First-principles data

Within HSE06, a neutral titanium-on-calcium antisite defect in TiCa2O4 [Fddd] (28-site supercell, all Δμ = 0 relative to the elemental phases) is found to have a formation enthalpy of 2.16 eV. Within r2SCAN, the (100) surface of ZrPd2Cu [Pmmn] (9.1 Å film) is found to have a specific surface energy of 1.68 J/m^2. Within r2SCAN, a neutral sulfur-on-aluminum antisite defect in SnAlS2 [R-3m] (28-atom supercell) is found to have a mean outward displacement of first-shell atoms from the defect site of -0.010 angstrom and a greatest distance moved by any host atom of 0.058 angstrom. Within PBEsol, a hydrogen-for-oxygen substitution (site 3 of 4) in Ta2Zn3O8 [C2/c] (1 in every 16 substituted) is found to have a ΔE_sub of 5.31 eV. A neutral missing gallium atom (site 2 of 2) in ordered Al0.5Ga0.5N [P3m1] (32-site supercell, all Δμ = 0 relative to the elemental phases) was studied in r2SCAN, where its formation enthalpy equals 7.41 eV. Within PBEsol+SOC, CeRuSiH [P4/nmm] is found to have a magnetic moment of 0.08 μB/atom. Within HSE12, AlB2P2As [I-4m2] is found to have an effective mass of electrons of 0.38 m_0. A 2D form of Sn2HfSe6 [P-31m] (2-layer stack) was studied in rev-vdW-DF2, where its EA equals 5.94 eV. A vanadium-for-tin substitution in SnIr [P-3m1] (1 in every 18 substituted) was studied in LDA, where its D(E) averaged from about 0.4 eV below to about 0.4 eV above EF equals 0.427 states/eV per atom. Within WC, the Ag2Pd (001) surface [I4/mmm] (5.9 Å thin film) is found to have a specific surface energy of 1.27 J/m^2. the Co2Fe3 (101) surface [P4/mmm] (11.0 Å thin film) was studied in GAM (remark: doubtful: it includes the strain energy of another functional's geometry), where its specific surface energy equals 2.85 J/m^2. Within SevenNet-0 (machine-learned potential), Cu6Pt2Mn [C2/m] (remark: not the ground state) is found to have an average volume per atom of 13.0 Å^3/atom. Sn substituting for Ca in CaWO4 [I41/a] (1 in 8) was studied in HSE06, where its ΔE_sub equals 5.47 eV. Within PBEsol, a neutral argon interstitial in ZnZrY [Cmcm] (36-site supercell, all Δμ = 0 relative to the elemental phases) is found to have a formation enthalpy of 4.74 eV. A copper-for-palladium substitution (next to 4 Mn and 8 Pt) in Pd3Pt4Mn [C2/m] (1 in every 12 substituted) was studied in SevenNet-0 (machine-learned potential), where its ΔE_sub equals 0.37 eV. Within HSE06+D3, a sheet of C3NH5Br [P-1] (1 layer) (remark: doubtful) is found to have an effective mass of electrons of 2.04 m_0. CoCrTi2 [Fm-3m] was studied in MACE-MPA-0 (machine-learned potential), where its formation energy per atom equals -0.19 eV atom⁻¹. Within HISS, a 2D form of ZnYPS is found to have a calculated maximum gap around the Fermi energy of 2.195 eV and a calculated highest occupied to lowest unoccupied eigenvalue gap of 2.195 eV. A magnesium-for-indium substitution in BiIn [P4/nmm] (1 in every 16 substituted) was studied in r2SCAN (remark: doubtful), where its D(E) averaged from about 0.4 eV below to about 0.4 eV above EF equals 0.321 states/eV per atom. Within PBEsol, a lithium-for-copper substitution (next to 3 Cu and 3 Si) in Cu4Ca2SiGe [P-3m1] (1 in every 16 substituted) is found to have a ΔE_sub of 0.07 eV. The neutral titanium self-interstitial in TiZrBa2O6 [Fm-3m] (30-atom supercell) was studied in SOGGA (remark: doubtful: the moment doesn't fit the electron count, so bands are partly filled on this k-mesh), where its calculated maximum gap around the Fermi energy equals 2.315 eV and its calculated highest occupied to lowest unoccupied eigenvalue gap equals 0.000 eV. Experimentally, undoped TiZrBa2O6 (alloy, Pm-3m) has a band gap of 3.3 eV (diffuse reflectance). Within rev-vdW-DF2, Ta4Ru [I4/m] is found to have a D(E) averaged from about 0.2 eV below to about 0.2 eV above EF of 0.639 states/eV per atom. The (001) surface of YPdAl [Pnma] (15.3 Å film) was studied in HSE03 (remark: doubtful: it includes the strain energy of another functional's geometry), where its specific surface energy equals 1.50 J/m^2. Within PBEsol, a mercury-for-gallium substitution in GaPdLa [P-6m2] (1 in every 12 substituted) is found to have a ΔE_sub of 0.33 eV. Within v2-sregTM, CuPt2Co [I4/mmm] is found to have a D(E) averaged from about 0.2 eV below to about 0.2 eV above EF of 0.805 states/eV per atom, an average electron speed at the Fermi level of 3.898 10⁵ m/s, a spin polarisation in the vicinity of the Fermi level of -41.92 % and a maximum spin magnetic moment on a single atom of 1.996 μB. the In8CuAgNi2 (110) surface [P422] (4.6 Å thin film) was studied in r2SCAN, where its ⟨dNN⟩ equals 2.703 angstrom, its slab thickness between the outermost nuclei equals 4.557 angstrom and its shortest interatomic distance equals 2.668 angstrom. A neutral Cd-on-Ni antisite in Rb2CdNiF6 [Fm-3m] (40-atom cell) was studied in PBEsol (remark: not the ground state), where its mean outward displacement of first-shell atoms from the defect site equals 0.122 angstrom and its greatest distance moved by any host atom equals 0.372 angstrom. Pb2Mn [I4/mcm] was studied in PBEsol (remark: not the ground state), where its ρ_calc equals 11.60 g/cm3, its ⟨dNN⟩ equals 2.890 angstrom, its lattice parameter a equals 6.935 angstrom, its length of lattice vector c equals 5.586 angstrom and its average nearest-neighbor distance around Pb (CN = 15) equals 3.374 angstrom. the Cu7Ag3 (110) surface [P4mm] (3.9 Å thin film) was studied in MEAM (force field), where its specific surface energy equals 1.12 J/m^2. A slab model of the (100) surface of GaPd2Y (thickness ≈ 7 Å, Si substituted for the outermost Ga) was studied in BEEF-vdW (remark: doubtful: the average over energy may be far from the value at the Fermi level itself, and can even change the other way), where its D(E) averaged from about 0.2 eV below to about 0.2 eV above EF equals 0.714 states/eV per atom. Within MACE-MPA-0 (machine-learned potential), the Co2P2O7 (010) surface [P2_1/c] (14.5 Å thin film) (remark: not the ground state) is found to have a specific surface energy of 0.40 J/m^2. Within HSE06, Ru4Cu4V [I4/mmm] (remark: doubtful: it includes the strain energy of another functional's geometry) is found to have a formation energy per atom of 0.20 eV atom⁻¹.